With r²SCAN, we obtain for Sr3Sc4O9 [R3] a formation energy from the elements of -3.53 eV atom⁻¹. Calculations on Cu2CoSiO5 [C2/c] with r²SCAN+U yield a formation energy from the elements of -1.48 eV atom⁻¹. Calculations on BaThN2 [R-3m] with r²SCAN yield an elastic shear modulus of 58 GPa and a modulus of elasticity in tension of 148 GPa. With r²SCAN+rVV10, harmonic, we obtain for CuZn2AlTe4 [I-42m] a lowest optical phonon frequency ω_opt(Γ) in r2SCAN (< 0 if imaginary) of 58 cm⁻¹, a highest zone-centre mode frequency from r²SCAN, neglecting LO–TO splitting of 308 cm⁻¹, an ω_min at cell-doubling q-points (r2SCAN, negative if imaginary) of 42 cm⁻¹, a wavenumber of the largest imaginary mode at the r²SCAN level (written as negative, 0 if absent) of 0 cm⁻¹, a maximum phonon wavenumber at the r2SCAN level of 321 cm⁻¹ and a mean phonon wavenumber at the r²SCAN level of 145 cm⁻¹. With diffusion Monte Carlo on cohesion (with LDA's fixed nodes, against r²SCAN), we obtain for PbSb2O6-type calcium metaantimonate a ΔE_coh (DMC − DFT) of 0.09 eV atom⁻¹. With r²SCAN+rVV10, we obtain for Heusler ScPt2In a net magnetic moment μ of 0.00 μB/atom. Calculations on BaZn(CO3)2 [R-3] with HSE yield a calculated smallest direct gap of 5.81 eV. Experimentally, KI (Fm-3m) has an ionisation energy of 7.19 eV (photoelectric threshold). With r²SCAN+rVV10, we obtain for B1 potassium iodide (100) a VBM depth below vacuum of 5.95 eV. Calculations on CsCuO [I4/mmm] with r²SCAN yield a compression modulus of 27 GPa. Measurements on Ba2HgS3 (Pnma) find a density of 5.65 g/cm³ (orthorhombic, X-ray density). With r²SCAN, we obtain for Ba2HgS3 [Pnma] a calculated density of 5.55 g/cm3, a formation energy with respect to competing phases of 4 meV/atom and an E_coh per atom of 3.97 eV atom⁻¹. Calculations on Lu2Co2Cl [P63/mmc] with r²SCAN yield a calculated density of 8.32 g/cm3, a formation energy with respect to competing phases of 83 meV/atom, an E_coh per atom of 4.65 eV atom⁻¹ and a DOS at the Fermi level of 0.49 per eV per atom. With r²SCAN+D4, we obtain for C4HN5 [P2_1/c] a static dielectric constant ε0 of 3.3. With diffusion Monte Carlo on cohesion (with LDA's fixed nodes, against r²SCAN), we obtain for Ba2TeCl2 [Pnma] a ΔE_coh (DMC − DFT) of -0.02 eV atom⁻¹. Calculations on CrCl2F [C2/m] with r²SCAN+rVV10 (remark: the magnetic order is undecided) yield a maximum local moment m_max of 2.42 μ_B, a μ0M of 0.43 T and an energy gain of the FM state over the most stable alternative spin configuration of 0.0 meV per magnetic atom. Experimentally, Bi2Te3 (R-3m) has a formation enthalpy of -79.21 kJ/mol (powder, 298 K, EMF of concentration cells). Calculations on Bi2Te3 (dibismuth tritelluride) [C2/m] with rev-vdW-DF2 yield a formation energy from the elements of -0.16 eV atom⁻¹. With r²SCAN, we obtain for Ba3ZrNb2O9 [P6_3/mmc] a calculated density of 6.32 g/cm3, a formation energy with respect to competing phases of 37 meV/atom and an E_coh per atom of 6.59 eV atom⁻¹. Experimentally, MnNiSi (Pnma) has a saturation moment per atom of 0.773 μB (300 K, at 20 kOe). Calculations on TiNiSi-type MnNiSi with r²SCAN yield a maximum local moment m_max of 3.15 μ_B, a μ0M of 0.99 T, a magnitude of the spin polarisation P at the Fermi energy of 10 % and an energy gain of the FM state over the most stable alternative spin configuration of 55 meV per magnetic atom. In the lab, CrSi (P213) shows a volume of 12.33 Å³/atom (diffraction). Calculations on B20 chromium monosilicide with r²SCAN yield a mean atomic volume of 12.3 Å3/atom. With derived from the RPA on the spins' coupling (on r²SCAN+U's orbitals), we obtain for Li2VF6 [P4_2/mnm] (remark: too small to rank the orders) a RPA energy of the ferromagnetic state relative to the most stable antiparallel order of 0.0 meV per magnetic atom. With r²SCANh, we obtain for Zn2Sn2SbAs3 [C2] a net magnetic moment μ of 0.00 μB/atom. Calculations on the (0001) surface of Zr3Tc2Zn [P-3m1] with r²SCAN yield a surface energy σ of 1.92 J/m². Calculations on Hf3Si2 [P4/mbm] with r²SCAN yield an elastic shear modulus of 105 GPa and a modulus of elasticity in tension of 255 GPa. Calculations on TiMoC2 [R-3m] with r²SCAN yield a net magnetic moment μ of 0.00 μB/atom. In the lab, Fe7Sb10O18Br8 (P-1) shows a volume of 18.91 Å³/atom (293 K, diffraction). With r²SCAN+U+rVV10, we obtain for Fe7Sb10O18Br8 [P-1] a mean atomic volume of 18.8 Å3/atom.